DFT results

rubidium titanium tungsten oxide Rb2TiW3O12 (No. 166)
functional: r²SCAN
ε_elec from r2SCAN: 5.19

sulvanite Cu3NbTe4
functional: r²SCAN
ε_elec from r2SCAN: 9.40

cesium terbium sulfide CsTbS2 (No. 194)
functional: r²SCAN
ε_elec from r2SCAN: 4.69

ordered Sr0.75Ca0.25S (No. 65)
functional: r²SCAN
ε_elec from r2SCAN: 4.38

rhombohedral Bi2Se3
functional: r²SCAN
ε_elec from r2SCAN: 15.17
measured: electronic permittivity = 29 (in the basal plane)

barium titanium oxide Ba2Ti11O24 (No. 1)
functional: r²SCAN
ε_elec from r2SCAN: 5.25

Sb2AsS2 (C2/m)
functional: r²SCAN
ε_elec from r2SCAN: 14.55

strontium magnesium phosphide SrMg2P2 (No. 164)
functional: r²SCAN
ε_elec from r2SCAN: 6.82

AgInTeSe (No. 24)
functional: r²SCAN
ε_elec from r2SCAN: 9.15

rubidium yttrium telluride RbYTe2 (No. 194)
functional: r²SCAN
ε_elec from r2SCAN: 5.80

pyrochlore Hg2Nb2O7
functional: r²SCAN
ε_elec from r2SCAN: 6.91

X2-Y2SiO5 (C2/c)
functional: r²SCAN
ε_elec from r2SCAN: 3.30
measured: electronic permittivity = 3.16 (greatest principal value, infrared generalized ellipsometry)

SnSbSe2Cl (Pnma)
functional: r²SCAN
ε_elec from r2SCAN: 8.13

silver magnesium indium sulfide AgMg2InS4 (No. 8)
functional: r²SCAN
ε_elec from r2SCAN: 4.96

indium niobium oxide InNb3O9 (No. 9)
functional: r²SCAN
ε_elec from r2SCAN: 5.17

barium vanadium oxide BaV2O6 (No. 21)
functional: r²SCAN
ε_elec from r2SCAN: 3.65

orthorhombic LaTaO4
functional: r²SCAN
ε_elec from r2SCAN: 4.69
measured: LaTaO4 (monoclinic P21/c): electronic permittivity = 4.63 (ceramic, 300 K, infrared reflectivity fit)

HfZrSeS5 (No. 6)
functional: r²SCAN
ε_elec from r2SCAN: 6.93

rhombohedral Al4C3 (No. 166)
functional: r²SCAN
ε_elec from r2SCAN: 7.23

cubic perovskite LaAlO3
functional: r²SCAN
ε_elec from r2SCAN: 4.45
measured: LaAlO3 (perovskite, R-3c): electronic permittivity = 4.51 (single crystal, FTIR reflectivity with factorized TO-LO fit)

fergusonite-type NdTaO4
functional: r²SCAN
ε_elec from r2SCAN: 4.29
measured: electronic permittivity = 4.57 (M-type fergusonite, I2/a, ceramic, 300 K, infrared reflectivity fit)

indium tantalum oxide InTaO4 (No. 65)
functional: r²SCAN
ε_elec from r2SCAN: 4.58

barium aluminum arsenide Ba3AlAs3 (No. 64)
functional: r²SCAN
ε_elec from r2SCAN: 8.23

K3Si(NO3)F6 (P63/mmc)
functional: r²SCAN
ε_elec from r2SCAN: 2.08

Ti(CO3)2 (P21/c)
functional: r²SCAN
ε_elec from r2SCAN: 4.18

defect chalcopyrite ZnGa2Te4 (I-4)
functional: r²SCAN
ε_elec from r2SCAN: 9.07

Sn2P2S6 (No. 148)
functional: r²SCAN
ε_elec from r2SCAN: 7.78

Sr2Sb2O7 weberite
functional: r²SCAN
ε_elec from r2SCAN: 3.69

tetragonal TlInTe2 (No. 140)
functional: r²SCAN
ε_elec from r2SCAN: 11.22

GeAs (C2/m)
functional: r²SCAN
ε_elec from r2SCAN: 17.14

zincblende AlSb
functional: r²SCAN
ε_elec from r2SCAN: 10.21
measured: electronic permittivity = 10.2 (optical dielectric constant)

Ba2SiSe4 (No. 11)
functional: r²SCAN
ε_elec from r2SCAN: 5.17